Simulation summary

ordered Sn₀.₁Ge₀.₉ [Cm, No. 8]; r²SCAN (remark: without LO-TO splitting); highest zone-center phonon frequency: 288 cm-1
Sb₂Se₂Te [R3m, No. 160], ε_[1-100] = +1.2%, uniaxial; SevenNet-l3i5+D3(BJ) (machine-learned potential) (remark: without LO-TO splitting); highest zone-center phonon frequency: 190 cm-1
rock-salt ScS [Fm-3m], +1.2% uniaxial strain along [110]; r²SCAN (remark: without LO-TO splitting); highest zone-center phonon frequency: 318 cm-1
CaPN [P21/m], on the lattice of CaAsN; r²SCAN (remark: without LO-TO splitting); highest zone-center phonon frequency: 903 cm-1
ordered Sr₀.₂₅Ca₀.₇₅S [P4/mmm, No. 123]; GGA-PBEsol (remark: without LO-TO splitting); highest zone-center phonon frequency: 285 cm-1
ordered In₀.₂₅Ga₀.₇₅P [Pm, No. 6], under 1.5 GPa pressure; PBE0 (remark: without LO-TO splitting); highest zone-center phonon frequency: 398 cm-1
Au₃Sn₂In [P-6m2, No. 187]; HSE (remark: without LO-TO splitting); highest zone-center phonon frequency: 143 cm-1
SO₂ (sulfur(IV) oxide) [P1, No. 1], under 2 GPa pressure; r²SCAN+D3(BJ) (remark: without LO-TO splitting); highest zone-center phonon frequency: 1306 cm-1; vs measured: SO2 (Aea2) at ambient pressure: highest zone-centre phonon = 1322 cm⁻¹ (infrared absorption)
Sc₃GaO [Pm-3m, No. 221]; DFT-LDA (remark: without LO-TO splitting); highest zone-center phonon frequency: 553 cm-1
SrIn₂PbCl₆ [R3, No. 146]; GGA-PBEsol (remark: without LO-TO splitting); highest zone-center phonon frequency: 232 cm-1
TaCoIr₂ [I-4m2, No. 119]; MACE-MPA-0 (machine-learned potential) (remark: without LO-TO splitting); highest zone-center phonon frequency: 169 cm-1
Mg₂CoSn [P6₃/mmc, No. 194], ε_[11-20] = +2%, uniaxial; HSE (remark: without LO-TO splitting); highest zone-center phonon frequency: 294 cm-1